First-principles data

Ag2Te in P-3m1
functional: rev-vdW-DF2
V/N: 23.0 A^3/atom
measured: Ag2Te (P21/c): volume = 22.56 Å³/atom (297 K, diffraction)

α-niobium(IV) oxide in I4_1/a
functional: r2SCAN meta-GGA
r²SCAN fraction of the positive part of CTE(300 K) compensated by modes with γ_i < 0: 30 %
r2SCAN full-QHA average linear CTE at 300 K: 2.3 ppm/°C

Ho3AsSeS in C2/m
functional: r2SCAN+rVV10
formation energy per atom: -2.09 eV per atom

lithium niobium oxide (LiNb13O33) in C2/m
functional: r2SCAN meta-GGA
calculated band gap E_g: 2.25 eV

hafnium aluminum carbide (Hf2Al4C5) in R-3m
functional: r2SCAN+D4, with independent particles
optical constant k of the film at 248 nm: 1.38
thin-film refractive index (n) at λ = 248 nm: 3.07

potassium iodate (KIO3) in R3c
functional: r2SCAN meta-GGA
theoretical density: 4.00 g cm⁻³
energy above the convex hull of competing phases: -93 meV atom⁻¹
E_coh: 3.12 eV per atom
measured: KIO3 (triclinic, P1): density = 3.89 g/cm³

titanium tungsten oxide (TiWO5) in Amm2, no spin
functional: HSE06 hybrid DFT
calculated direct band gap: 1.20 eV
theoretical density: 5.78 g cm⁻³

intermetallic NaBaHgBi in F-43m
functional: r2SCAN+rVV10
formation energy per atom: -0.74 eV per atom

Cs3Nb2SbO6F6 in P2/c
functional: r2SCAN meta-GGA
formation energy per atom: -2.84 eV per atom

Ti5Si3B in P6_3/mcm, spin-orbit: if heavy
functional: r2SCAN meta-GGA
r2SCAN square-wire resistivity ρ (w = 8 nm, T = 300 K, any SOC correction included): 54.0 μΩ-cm

intermetallic Li2PdAg2 in R-3m
functional: r2SCAN meta-GGA
formation energy per atom: -0.22 eV per atom

zinc cobalt selenide (ZnCo2Se4) in C2/m
functional: HSE06 hybrid DFT
calculated direct band gap: 0.50 eV

LiTaCoIn in F-43m
functional: r2SCAN+rVV10
formation energy per atom: -0.08 eV per atom

TiGeO4 in P2_1/c
functional: HSE06 hybrid DFT
calculated direct band gap: 3.22 eV
calculated E_gap with SO coupling: 3.22 eV

copper selenide (Cu3Se4) in Amm2
functional: r2SCAN meta-GGA
V/N: 20.6 A^3/atom

GaAlP2 in Pmc21
functional: the Wannier-Mott model (on r2SCAN's masses and permittivity)
remark: by the Wannier-Mott model
calculated excitonic binding energy entering the optical bandgap: 0.03 eV

zirconium rhodium nitride (Zr4RhN2) in I4/mmm
functional: r2SCAN meta-GGA
theoretical density: 7.68 g cm⁻³
E_coh: 6.73 eV per atom
Fermi-level density of states: 0.56 per eV per atom

ZnGaON in R3m
functional: r2SCAN meta-GGA
B_0: 173 GPa

K4AgPO4 in P2_1/m, carriers: holes
functional: HSE06 with spin-orbit coupling where it matters, at 300 K
hole density-of-states effective mass (HSE06): 1.45 m_e

ordered Hf0.5Ti0.5SnO3 in R3, gap: G0W0
functional: the Bethe-Salpeter equation (on r2SCAN's bands)
Bethe-Salpeter binding energy E_b of the first singlet exciton: 0.353 eV
energy spacing from the lowest singlet (S_1) to the first bright excitonic state: 0.000 meV
energy difference ΔE between the first non-dark singlet state and the lowest singlet state: 0.000 meV
total oscillator strength per unit volume of the lowest-energy bright exciton: 0.40 per nm³
oscillator strength of the first bright exciton along its strongest polarization direction: 0.6 per nm³
energy of the lowest singlet exciton relative to the lowest triplet: 27.7 meV

Zn2(SeO3)F2 in Pnma
functional: HSE06 hybrid DFT
V/N: 12.3 A^3/atom
measured: volume = 12.00 Å³/atom (153 K, diffraction)

KBeHCl2 in Pnma
functional: HSE06 hybrid DFT
calculated band gap E_g: 6.71 eV

zinc tin oxide (ZnSnO2) in Pca2_1, gap: G0W0
functional: G₀W₀@r2SCAN
calculated smallest direct gap from G₀W₀, neglecting the electron–hole interaction: 3.88 eV

barium yttrium oxide (BaY2O4) in Pnma
functional: r2SCAN meta-GGA
pressure dependence of the mean index of refraction d⟨n⟩/dP: 1.91 10⁻³ per GPa
maximum stress-optic coefficient: 1.33 per TPa
largest longitudinal-mode acousto-optic figure of merit: 0.30 10⁻¹⁵ s³/kg
maximum n⁷p²/(ρv) for Brillouin scattering: 21.5 10⁻⁹ m² s/kg

Li2BaSiSe4 in I-42m, temperature: 300, bands: hse06, carriers: holes, doping: 19
functional: r2SCAN's bands fitted to HSE06's (with spin-orbit coupling)
band gap used in the calculation (HSE06 with spin-orbit coupling): 2.81 eV

scandium aluminum oxide (Sc3AlO) in Pm-3m, (111) surface
functional: r2SCAN meta-GGA
surface energy σ: 1.44 J/m2

ScAsS (0001) in P3m1
functional: DFT (PBEsol)
surface energy σ: 0.05 J/m2

Ga3SiAs3 in R3, no spin
functional: r2SCAN meta-GGA
formation energy per atom: -0.35 eV per atom

half-Heusler LiInSi, temperature: 300, mass of: Li, mass: 1.0
functional: Boltzmann equation in r2SCAN+rVV10, with Li's mass set to 1
mean relative phonon linewidth at 300 K (BTE, r2SCAN, one element's mass changed): 11.61 %

NiCu4Al5 in C2/m
functional: r2SCAN meta-GGA
ρ(300 K): 5.5 μΩ-cm

intermetallic TiAuGa in F-43m, temperature: 300, bands: hse06, carriers: holes, doping: 19
functional: strained cells' stresses (r2SCAN)
longitudinal modulus used as AMSET input: 201 GPa

titanium aluminum carbide (Ti6Al4C7) in P-6m2
functional: r2SCAN meta-GGA
formation energy per atom: -0.68 eV per atom